| Compound | Symmetry | System | Method | Remark | Result | observed |
|---|---|---|---|---|---|---|
| HfPd2P2 | #164 | - | hybrid DFT (HSE06) | without LO-TO splitting | maximum zone-center phonon frequency (no LO-TO splitting) 321 cm^-1 | - |
| BaSrV2O7 | #5 | - | DFT (r2SCAN) | - | static dielectric constant ε0 9.5 | - |
| ordered Ga0.25Al0.75N | #166 | -1.5% uniaxial strain parallel to [1-100] | DFT-PBEsol | - | frequency of the lowest Γ-point optical mode (negative values denote imaginary frequencies) 147.3 cm^-1; average lattice thermal conductivity at 300 K 20.84 W/m-K; in-plane (⊥ c) lattice thermal conductivity at 300 K 25.11 W/m-K; lattice thermal conductivity κL along c at 300 K 12.29 W/m-K; isotopically pure lattice thermal conductivity κ_pure at 300 K, averaged over x, y and z 20.97 W/m-K | - |
| Sc4MgAg | #123 | - | r2SCAN+SOC | - | density of states N(E) averaged over approximately EF ± 0.2 eV 1.680 states/eV per atom | - |
| Ti8Al2BiSb | P-1 | - | PET-OMAD-S (machine-learned potential) | - | polycrystalline transverse sound velocity 3.240 km s⁻¹; elastic Debye temperature θD 414.8 K | - |
| ordered MgS0.5Te0.5 | #156 | -3% uniaxial strain parallel to [0001] | DFT (LDA) | - | calculated smallest valence-to-conduction band gap at the same k-point 1.576 eV | - |
| Zn5S2SeTe2 | #8 | - | SevenNet-0 (machine-learned potential) | - | frequency of the lowest Γ-point optical mode (negative values denote imaginary frequencies) 44.74 cm^-1 | - |
| ordered Sn0.5Ge0.25Si0.25 | #156 | +1.5% biaxial strain parallel to (11-20) | HSE12s | - | calculated band gap Eg 0.00 eV | - |
| ordered Ta5Mo0.5W0.5 | #12 | - | PET-MAD-S 1.6 (machine-learned potential) | - | formation enthalpy -0.04 eV atom⁻¹ | - |
| MgHg6Te7 | #160 | - | DFT-PBEsol | - | elastic stiffness coefficient c44 11.59 GPa; Poisson's ratio (Voigt–Reuss–Hill average) 0.352; vL (polycrystal) 2.837 km s⁻¹; polycrystalline transverse sound velocity 1.357 km s⁻¹; elastic Debye temperature θD 139.8 K | - |
| Cd3BeN2O | #123 | at the lattice parameters of Ca3BeN2O | DFT-PBEsol | - | density of states N(E) averaged over approximately EF ± 0.2 eV 0.106 states/eV per atom | - |
| ZrCo3B | #221 | - | HSE12s | - | volume 10.9 Å³ per atom | - |
| LaNb2Ru3 | #123 | +2.4% biaxial strain parallel to (100) | hybrid DFT (HSE06) | - | volume 18.4 Å³ per atom | - |
| KLiHgF6 | #149 | - | M11-L | - | density of states N(E) averaged over approximately EF ± 0.2 eV 1.137 states/eV per atom | - |
| SiC | P3m1 | +1.5% uniaxial strain along [11-20] | DFT-PBEsol | without LO-TO splitting | maximum zone-center phonon frequency (no LO-TO splitting) 916 cm^-1 | unstrained SiC (3-layer polytype, F-43m): highest zone-centre phonon 795 cm⁻¹ (Raman) |
| Zr2Mo3N5 | #187 | - | DFT-PBEsol | - | formation enthalpy -0.91 eV atom⁻¹ | - |
| LaCaSi4 | P6/mmm | - | rSCAN | doubtful: it includes the strain energy of another functional's geometry | formation enthalpy -0.49 eV atom⁻¹ | - |
| FrAu3S2 | #164 | - | PET-MAD-S 1.6 (machine-learned potential) | without LO-TO splitting | maximum zone-center phonon frequency (no LO-TO splitting) 331 cm^-1 | - |
| Ba2CrVSO5 | #107 | at the lattice parameters of Ba2CrNbSO5 | WC | - | max. atomic spin moment ms 2.693 μ_B | - |
| zincblende aluminum nitride | - | +2.4% [001]/[110] shear strain | DFT-PBEsol | - | strain-induced change in total energy 3.372 meV/atom; shear stress τ 4.293 GPa | - |
| Cs4Cu4TeSe3 | #8 | - | MACE-MPA-0 (machine-learned potential) | - | GH 4.86 GPa; Hill-averaged Young's modulus 12.83 GPa; frequency of the highest optical mode at Γ in the computed cell 304.2 cm^-1; excess enthalpy over a mechanical mixture of Cmcm CsCuSe and Cmcm CsCuTe 6.807 meV/atom; Poisson's ratio (Voigt–Reuss–Hill average) 0.321; vL (polycrystal) 2.126 km s⁻¹ | - |
| Pb5C2Ge3 | #8 | - | DFT (r2SCAN) | without LO-TO splitting | maximum zone-center phonon frequency (no LO-TO splitting) 473 cm^-1 | - |
| NaDyS2 | #166 | -1% biaxial strain parallel to (11-20) | MS1 | - | net spin moment 1.25 μB per atom | - |
| Ag | Fm-3m | -2% uniaxial strain along [110] | DFT-PBEsol | - | density of states N(E) averaged over approximately EF ± 0.2 eV 0.261 states/eV per atom; Fermi velocity averaged over the Fermi surface 14.21 10⁵ m/s; unscreened plasma energy averaged over polarisation directions 9.246 eV; (ρλ)_avg over directions 8.291 10⁻¹⁶ Ω m²; strain-induced change in total energy 1.807 meV/atom; σ_uniaxial (tensile > 0) -2.394 GPa | unstrained Ag (Fm-3m): plasma energy 9.2 eV (optical constants) |
| PdPtSb2 | P-3m1 | - | DFT (LDA) | doubtful | Fermi velocity averaged over the Fermi surface 7.132 10⁵ m/s | - |
| CsNaMg2As2 | #99 | - | DFT-PBEsol | - | volume 28.3 Å³ per atom | - |
| LaYSe3 | #62 | - | mBEEF | - | volume 29.0 Å³ per atom | - |
| ScCu3 | P63/mmc | on the lattice of ScRh3 | DFT (r2SCAN) | - | density of states N(E) averaged over approximately EF ± 0.2 eV 0.548 states/eV per atom | - |
| MgC2 (magnesium acetylide) | #191 | at the lattice parameters of MgB2 | DFT-PBEsol | - | density of states N(E) averaged over approximately EF ± 0.2 eV 0.427 states/eV per atom; Fermi velocity averaged over the Fermi surface 7.561 10⁵ m/s; unscreened plasma energy averaged over polarisation directions 9.000 eV; intraband plasma frequency ωp (E ∥ ab) 10.30 eV; c-axis unscreened plasma energy 5.537 eV; (ρλ)_avg over directions 5.243 10⁻¹⁶ Ω m² | - |
| RbKCaSnO4 | #10 | - | DFT-PBEsol | - | GH 49.63 GPa; Hill-averaged Young's modulus 124.5 GPa; frequency of the highest optical mode at Γ in the computed cell 511.8 cm^-1; excess enthalpy over a mechanical mixture of P2/m K2CaSnO4 and P2/m Rb2CaSnO4 -11.79 meV/atom; Poisson's ratio (Voigt–Reuss–Hill average) 0.255; vL (polycrystal) 5.636 km s⁻¹ | - |
| Mn3Ge | #225 | - | hybrid DFT (HSE06) | - | calculated band gap Eg 0.00 eV | Mn3Ge (phase not stated): band gap 0 eV (a metal, no gap) |
| Hf2VTiN4 | #25 | - | DFT-PBEsol | without LO-TO splitting | maximum zone-center phonon frequency (no LO-TO splitting) 595 cm^-1 | - |